First-principles data

| Crystal | Space group | Method | Result | experiment |
|---|---|---|---|---|
| NaLaMgWO6 | R3 | DFT-r2SCAN | volume 12 Å³ per atom | NaLaMgWO6 (C2/m): volume = 12.05 Å³/atom (diffraction) |
| Ir3Si | I4/mcm | DFT-r2SCAN | density 18.31 g/cm³; energy above competing phases 29 meV/atom; cohesive energy 6.91 eV/atom; states at Fermi level 0.58 per eV per atom | density = 18.511 g/cm³ (X-ray) |
| baddeleyite-type niobium oxynitride | - | DD-r²SCANH with spin-orbit coupling | calculated band gap 2.7 eV | NbON (P21/c): optical gap = 2.1 eV (at an unstated temperature, on a film) |
| KC2O3F3 | Pm | DFT-r2SCAN | volume 15 Å³ per atom | - |